Simulation summary

crystal, space group, system, functional, remark, result, experiment
AuI (gold monoiodide), C2/m, "two-dimensional structure, 1L nanosheet", PBEsol+D3(BJ), -, calculated direct band gap 1.754 eV, -
InNbO4, C2/m, "(110) surface, 11.1 Å film", HISS, -, calculated direct band gap 5.859 eV, -
Li₂SrGeS₄, I4̄2m, "(100) slab, 9.8-Å-thick slab", SOGGA, -, calculated direct band gap 2.390 eV, "bulk Li2SrGeS4 (I-42m): band gap = 3.75 eV (powder, optical absorption edge)"
Na2MgSnSe4, I-4, "(100) surface, 6.9 Å film", HSE06, -, calculated direct band gap 2.758 eV, -
TiSnS3Se, Pm, "sheet, 2 layers", rev-vdW-DF2, -, calculated direct band gap 0.489 eV, -
Na₂ZnPH, P2₁/m, "(100) slab, 17.9-Å-thick slab", r2SCAN, -, calculated direct band gap 1.446 eV, -
Bi2S2Te, R3m, "sheet, 2 layers", GLLB-SC, -, calculated direct band gap 1.103 eV, -
Tl4ZrTe4, C2/m, "(110) surface, 8.1 Å film", HSE06, -, calculated direct band gap 1.611 eV, -
Cd2HgSeTe2, Cmc21, "(010) surface, 7.8 Å film", PBEsol+D3, -, calculated direct band gap 1.312 eV, -
KVCl6, F-43m, "(110) surface, 6.8 Å film", r2SCAN, -, calculated direct band gap 1.082 eV, -
SnSiO₄, Cmmm, -, r2SCAN, -, calculated direct band gap 2.986 eV, -
CuCdAlTe3, Cm, "(010) surface, 8.7 Å film", HSE06, -, calculated direct band gap 2.150 eV, -
Fr₂KYBr₆, Fm3̄m, "(110) slab, 16.5-Å-thick slab", HSE06, -, calculated direct band gap 5.043 eV, -
BaCu₂Se₂, P3̄m1, -, PBEsol, -, calculated direct band gap 0.517 eV, BaCu2Se2 (Pnma): band gap = 1.63 eV (diffuse reflectance)
CuC₂NH₂Br, P1̄, "two-dimensional structure, 2L", HSE06+D3, -, calculated direct band gap 2.307 eV, -
Rb2GeBr2I2, I4/mmm, "(100) surface, 13.6 Å film", TM, -, calculated direct band gap 1.506 eV, -
Cs₂CuAuCl₂Br₄, I4/mmm, "(100) slab, 11.2-Å-thick slab", HSE06, -, calculated direct band gap 1.493 eV, -
In₃GaAs₄, P3m1, -, MVS, -, calculated direct band gap 1.026 eV, "In0.75Ga0.25As (alloy, F-43m): band gap = 0.57 eV (12 K, band-to-band photoluminescence peak)"
Sr₂CuO₂Br, R3̄m, "(112̄0) slab, 4.0-Å-thick slab", HSEsol, -, calculated direct band gap 2.967 eV, -
SrSiAs₂, -, "(110) slab, around 10 Å in thickness, indices relative to the ordered structure's axes, outermost As exchanged for Bi", HSE12, -, calculated direct band gap 1.776 eV, -
CsInBr2, C2/c, "(001) surface, 13.3 Å film", sX-LDA, -, calculated direct band gap 2.778 eV, -
Hf₅S₅Se₃Te₂, Cm, "two-dimensional structure, 1L nanosheet", LDA, -, calculated direct band gap 0.191 eV, -
InAl₂AsSb₂, Imm2, "(010) slab, 6.5-Å-thick slab", PBEsol, doubtful: the gap is so narrow that the bands may be crossed or inverted, calculated direct band gap 0.445 eV, -
BaSnO₃ (barium tin oxide), C2/c, "(001) slab, 11.0-Å-thick slab", BLYP, -, calculated direct band gap 1.995 eV, "bulk BaSnO3 (cubic perovskite, Pm-3m): smallest direct gap = 3.57 eV (single crystal, 300 K, STEM-EELS)"
Bi₂Se₃ (bismuth(III) selenide), P2₁/m, -, HSE06, -, calculated direct band gap 1.607 eV, "Bi2Se3 (tetradymite, R-3m): band gap = 0.27 eV (298 K)"
Ba₂CaS₃, Immm, "(010) slab, 12.3-Å-thick slab", HSE06, -, calculated direct band gap 3.142 eV, -
GaAlSb2, Pca21, "(100) surface, 15.0 Å film", optB88-vdW, -, calculated direct band gap 0.358 eV, -
Li2TeI6, R-3, "sheet, 2 layers", HSE06+D3, -, calculated direct band gap 2.806 eV; harmonic average of the effective mass of holes over crystal directions 1.328 m_e, -
K₂CdGeSe₄, I4̄, "(100) slab, 11.3-Å-thick slab", HISS, -, calculated direct band gap 2.902 eV, -
La₂OSe₂, Cmc2₁, -, HISS, -, calculated direct band gap 3.292 eV, -
YAgS₂, P2/m, "(100) slab, 6.5-Å-thick slab", r²SCAN+SOC, -, calculated direct band gap 2.376 eV, -
Pb₃Sn₂SeTe₄, Imm2, "(100) slab, 8.9-Å-thick slab", LDA, -, calculated direct band gap 0.505 eV, -